* Ba₃P [P6₃/mcm]: r2SCAN wavenumber of the lowest-lying optical phonon at the Brillouin zone centre (negative if imaginary) 42.88 cm⁻¹
* InGa₃AlP₅ [R3m], (0001)-plane biaxial strain: +0.75%: r2SCAN wavenumber of the lowest-lying optical phonon at the Brillouin zone centre (negative if imaginary) 50.14 cm⁻¹, average high-frequency dielectric constant 9.052, polarization-averaged long-wavelength refractive index 3.009
* CsCl [Pm3̄m], (110)-plane biaxial strain: -1.5%: MS2 wavenumber of the lowest-lying optical phonon at the Brillouin zone centre (negative if imaginary) 88.97 cm⁻¹
* ordered InP₀.₁₂₅As₀.₈₇₅ [Pm]: PET-OMAD-S (machine-learned potential) wavenumber of the lowest-lying optical phonon at the Brillouin zone centre (negative if imaginary) 35.83 cm⁻¹
* Na2MoO4 [Fd-3m], -0.75% biaxial strain in the (111) plane: PBE wavenumber of the lowest-lying optical phonon at the Brillouin zone centre (negative if imaginary) 110.5 cm⁻¹, average high-frequency dielectric constant 2.871, polarization-averaged long-wavelength refractive index 1.694, linear birefringence (e-ray index minus o-ray index) 0.000; vs expt.: unstrained Na2MoO4 (Fd-3m): refractive index 1.714 (powder, at 589 nm, grain immersion)
* TiCrC₂ [R3̄m]: SevenNet-l3i5 (machine-learned potential) wavenumber of the lowest-lying optical phonon at the Brillouin zone centre (negative if imaginary) 135.9 cm⁻¹
* InBC [P6₃/mmc]: PET-OMAD-S (machine-learned potential) wavenumber of the lowest-lying optical phonon at the Brillouin zone centre (negative if imaginary) -116.4 cm⁻¹
* half-Heusler YPtBi: BLYP wavenumber of the lowest-lying optical phonon at the Brillouin zone centre (negative if imaginary) 101.6 cm⁻¹
* ordered Zn₀.₅Hg₀.₅S [P4̄m2], +1.5% strain along the [100] axis, no transverse cell relaxation: PBEsol wavenumber of the lowest-lying optical phonon at the Brillouin zone centre (negative if imaginary) 43.22 cm⁻¹
* W₂ReO₉ [Cmmm]: PET-OMAD-S (machine-learned potential) wavenumber of the lowest-lying optical phonon at the Brillouin zone centre (negative if imaginary) -53.37 cm⁻¹
* 1T-TiSe₂, (0001)-plane biaxial strain: +3%: PBE+D3(BJ) wavenumber of the lowest-lying optical phonon at the Brillouin zone centre (negative if imaginary) 138.5 cm⁻¹
* MoSn₂ [P6₂22], (0001)-plane biaxial strain: +1.6%: PBE wavenumber of the lowest-lying optical phonon at the Brillouin zone centre (negative if imaginary) 69.80 cm⁻¹
* PbGe₇ [P3m1]: PBEsol wavenumber of the lowest-lying optical phonon at the Brillouin zone centre (negative if imaginary) 28.80 cm⁻¹
* Ge₃C [P3m1]: PET-OMAD-S (machine-learned potential) wavenumber of the lowest-lying optical phonon at the Brillouin zone centre (negative if imaginary) 32.18 cm⁻¹
* KGeAsCl₂ [P6̄m2]: PET-OMat-S (machine-learned potential) wavenumber of the lowest-lying optical phonon at the Brillouin zone centre (negative if imaginary) -175.8 cm⁻¹
* RuNiAl₂ [P4/mmm], ε_[001] = -0.8%, uniaxial: PET-OMat-S (machine-learned potential) wavenumber of the lowest-lying optical phonon at the Brillouin zone centre (negative if imaginary) 161.2 cm⁻¹
* C [Fd3̄m], (001)-plane biaxial strain: +1.5%: PBEsol wavenumber of the lowest-lying optical phonon at the Brillouin zone centre (negative if imaginary) 1267 cm⁻¹, average high-frequency dielectric constant 5.913, polarization-averaged long-wavelength refractive index 2.432, linear birefringence (e-ray index minus o-ray index) -0.043; vs expt.: unstrained C (diamond, Fd-3m): electronic permittivity 5.66, refractive index 2.4 (visible); unstrained C (graphite, P63/mmc): size of the birefringence 0.5 (single crystal)
* CdHgSTe [P3m1], ε_[0001] = -0.5%, uniaxial: Stillinger-Weber (force field) wavenumber of the lowest-lying optical phonon at the Brillouin zone centre (negative if imaginary) 55.81 cm⁻¹
* V₂WTa₂C₅ [R3̄m]: MACE-MPA-0 (machine-learned potential) wavenumber of the lowest-lying optical phonon at the Brillouin zone centre (negative if imaginary) -32.03 cm⁻¹
* ordered Sn₀.₂₅Si₀.₇₅ [P3m1]: PET-MAD-S 1.6 (machine-learned potential) wavenumber of the lowest-lying optical phonon at the Brillouin zone centre (negative if imaginary) 81.49 cm⁻¹
* TaWC₂ [P4/mmm], (001)-plane biaxial strain: +2.4%: PBEsol wavenumber of the lowest-lying optical phonon at the Brillouin zone centre (negative if imaginary) 105.0 cm⁻¹
* ordered SnS₀.₅Se₀.₅ [Pmm2], ε_[010] = -1%, uniaxial: PBE wavenumber of the lowest-lying optical phonon at the Brillouin zone centre (negative if imaginary) -31.68 cm⁻¹
* ScGa3N4 [Pm-3m], +1% biaxial strain in the (110) plane: GFN1-xTB (tight binding) wavenumber of the lowest-lying optical phonon at the Brillouin zone centre (negative if imaginary) 98.35 cm⁻¹
* NiSi [Pmmn], ε_[100] = -2.25%, uniaxial: r2SCAN wavenumber of the lowest-lying optical phonon at the Brillouin zone centre (negative if imaginary) 181.2 cm⁻¹